Simulation summary

tetragonal Sr2ScTaO6 [I4/m, #87] by HSE -> calculated band gap 5.08 eV
trigonal sodium potassium fluorosilicate [P312, #149] by SevenNet-0 (machine-learned potential) -> volume 16.0 Å³ per atom [observed: KNaSiF6 (Pnma): volume = 13.94 Å³/atom (diffraction)]
KLaSn2O6 [Imm2] by r2SCAN+D3(BJ) -> energy of formation -2.40 eV per atom
LiAlCl4 [I-4] by SG4 -> calculated band gap 5.88 eV